1. ordered GaTe0.5Se0.5 (P-6m2): r2SCAN+D3(BJ) harmonic mean of the directional hole effective masses 0.228 m₀, GH 18.28 GPa, polycrystalline Young's modulus (Hill) 45.05 GPa, elastic modulus C11 90.19 GPa, elastic modulus C12 23.48 GPa
2. YSc4GaN6 (Cmmm), +1.6% biaxial strain parallel to (010), zero out-of-plane strain: PET-MAD-S 1.6 (machine-learned potential) strain energy Es 7.705 meV per atom, mean in-plane normal stress in the tension-positive convention 6.324 GPa
3. IrAu2CdZn4 (R-3m): GGA-PBEsol mean atomic volume 15.2 Å³/atom
4. ZnTe (P63mc), under biaxial strain of +1% in the (0001) plane: Stillinger-Weber (force field) mean atomic volume 28.7 Å³/atom; vs observed: unstrained ZnTe (F-43m): volume = 28.22 Å³/atom (diffraction)
5. Cs3ErBr6 (Fm-3m): GGA-PBEsol heat of formation -1.89 eV atom⁻¹
6. Ba4AuMnO6 (Cmcm): r²SCAN maximum spin magnetic moment on a single atom 3.940 μ_B
7. AuSbTe2 (R3m), under biaxial strain of -4.5% in the (11-20) plane: PET-OMAD-S (machine-learned potential) strain energy Es 32.90 meV per atom, mean in-plane normal stress in the tension-positive convention -4.800 GPa
8. cubic CsPbBr3 (Pm-3m), at 2 GPa: GGA-PBE mean atomic volume 39.4 Å³/atom; vs observed: CsPbBr3 (Pm-3m) at ambient pressure: volume = 40.45 Å³/atom (diffraction)
9. ScBiSe2Te (R3m): PET-OMat-S+D3(BJ) (machine-learned potential) elastic modulus C44 20.03 GPa, Poisson's ratio (Voigt–Reuss–Hill average) 0.271
10. ordered Cd0.4Zn0.6S (R3m), under biaxial strain of +1.2% in the (0001) plane: GGA-PBE harmonic mean of the directional hole effective masses 0.383 m₀, strain energy Es 2.241 meV per atom, mean in-plane normal stress in the tension-positive convention 1.296 GPa
11. Al3NPSb (P3m1), uniaxial strain ∥ [11-20]: +3%: TPSS mean atomic volume 19.5 Å³/atom
12. Nb3MoN4 (Pmm2): r²SCAN calculated bandgap energy 0.00 eV
13. ScTe (Fm-3m): r²SCAN mean atomic volume 25.6 Å³/atom; vs observed: ScTe (P63/mmc): volume = 24.71 Å³/atom (293 K, diffraction)
14. ScAl3N4 (Pm-3m): PW91 (remark: without LO-TO splitting) highest phonon wavenumber at q = 0 (without LO–TO splitting) 693 cm⁻¹
15. vacancy-ordered double perovskite Cs2TeCl6, under biaxial strain of +2% in the (001) plane: HSE06@PBE calculated direct gap Eg,dir 3.671 eV
16. HfTi4NbC6 (P3m1): PET-MAD-S 1.6 (machine-learned potential) bulk modulus B 246 GPa